DFT results

When Zr substituting for Bi in a sheet of Bi2Sb2S3Te3 (1 in 4) is calculated with r2SCAN (remark: doubtful), the work function φ is 4.3 eV.

When the (0 0 1) surface of intermetallic Sr₅Ca₂ (C2/c, #15) (slab thickness = 10.6 Å) is calculated with r2SCAN (remark: doubtful: it includes the strain energy of another functional's geometry), the surface energy is 0.5 J/m2.

When substitutional Na on the Sr site in strontium aluminum niobium oxide Sr₂AlNbO₆ (Fm3̄m, #225) (x_Na = 12.5%) is calculated with r²SCAN+rVV10, the calculated largest eigenvalue gap in the neighborhood of the Fermi level is 3.565 eV and the calculated gap between the highest occupied and lowest unoccupied levels is 0.000 eV.

We ran r2SCAN on intermetallic Ru₃Ga (P6₃/mmc, #194) and found that its density ρ is 11.30 g/cc, its nearest-neighbor distance averaged over all atoms is 2.645 angstrom, its lattice constant a is 5.415 angstrom, its c lattice constant is 4.314 angstrom and its average distance from Ga to its 12 nearest neighbors is 2.676 angstrom.

When Bi4Si3O12 (I-43d) is calculated with r²SCAN50, the calculated largest eigenvalue gap in the neighborhood of the Fermi level is 8.503 eV and the calculated gap between the highest occupied and lowest unoccupied levels is 8.503 eV. In the lab, it shows an optical gap of 4.35 eV (single crystal, transmission cut-off wavelength).

We ran HSE06 on the (112̄0) surface of strontium zinc bismuth hydride SrZnBiH (P3m1, #156) (slab thickness = 6.7 Å) and found that its calculated band gap is 1.8 eV.

When the (1 0 0) surface of indium gallium arsenide In₄GaAs₅ (I4̄m2, #119) (slab thickness = 8.5 Å) is calculated with BEEF-vdW (remark: doubtful: it includes the strain energy of another functional's geometry), the surface energy is 0.5 J/m2.

When a neutral K vacancy defect in rubidium potassium aluminum fluoride RbKAlF₅ (Pmmm, #47) (32-site supercell, all Δμ = 0 relative to the elemental phases) is calculated with MACE-MPA-0 (machine-learned potential), the ΔE_f is 4.1 eV.